## C15H10F5NO (Cc)
DFT-r2SCAN results
r2SCAN gap without the coupling: 3.86 eV

## HgCd4F10 (R-3m)
DFT-r2SCAN results
r2SCAN gap without the coupling: 2.68 eV

## CsK2Sb (Fm-3m)
DFT-r2SCAN results
r2SCAN gap without the coupling: 1.75 eV
experiment: band gap = 1.0 eV (cubic, AlCu2Mn type, p-type)

## Sb2S3 (C2/m)
DFT-r2SCAN results
r2SCAN gap without the coupling: 1.37 eV
experiment: Sb2S3 (orthorhombic stibnite, Pnma): band gap = 1.7 eV (single crystal, optical absorption)

## C2H10ClN2O2P (P2_1)
DFT-r2SCAN results
r2SCAN gap without the coupling: 6.03 eV

## BaGe2O5 (Cmce)
DFT-r2SCAN results
r2SCAN gap without the coupling: 2.77 eV

## C12H18N2S4 (P2_1/c)
DFT-r2SCAN results
r2SCAN gap without the coupling: 3.96 eV

## KAsF6 (R-3)
DFT-r2SCAN results
r2SCAN gap without the coupling: 6.55 eV

## Li3IBr2 (Cc)
DFT-r2SCAN results
r2SCAN gap without the coupling: 5.13 eV

## PbTaF7 (P2_1/m)
DFT-r2SCAN results
r2SCAN gap without the coupling: 5.67 eV

## Ba2NH (R-3m)
DFT-r2SCAN results
r2SCAN gap without the coupling: 1.35 eV

## Cs3VO3S (P2_1/m)
DFT-r2SCAN results
r2SCAN gap without the coupling: 3.45 eV

## FrRbAs3 (Fmmm)
DFT-r2SCAN results
r2SCAN gap without the coupling: 0.59 eV

## Li2PdF4 (P2_1/c)
DFT-r2SCAN results
r2SCAN gap without the coupling: 1.08 eV

## C16H13FN2O6 (P2_1)
DFT-r2SCAN results
r2SCAN gap without the coupling: 3.69 eV

## RbAuSeS2 (C2/c)
DFT-r2SCAN results
r2SCAN gap without the coupling: 1.75 eV

## Cu2CdF8 (I422)
DFT-r2SCAN results
r2SCAN gap without the coupling: 1.69 eV

## Hf2CoRhAs2 (Pm)
DFT-r2SCAN results
r2SCAN gap without the coupling: 1.08 eV

## GaAl3N4 (Pm)
DFT-r2SCAN results
r2SCAN gap without the coupling: 4.15 eV
experiment: Al0.75Ga0.25N (alloy, wurtzite, P63mc): band gap = 5.25 eV (film, 300 K, deep-UV photoluminescence)

## KPb2Cl5 (P2_1/c)
DFT-r2SCAN results
r2SCAN gap without the coupling: 4.07 eV
experiment: band gap = 4.79 eV (monoclinic)

## Rb2PoCl4 (I4/mmm)
DFT-r2SCAN results
r2SCAN gap without the coupling: 2.26 eV

## Cs2PbHgF6 (Fm-3m)
DFT-r2SCAN results
r2SCAN gap without the coupling: 2.55 eV

## Bi2ZnO5 (Pbca)
DFT-r2SCAN results
r2SCAN gap without the coupling: 0.74 eV

## BiGaGeO5 (C2/c)
DFT-r2SCAN results
r2SCAN gap without the coupling: 3.08 eV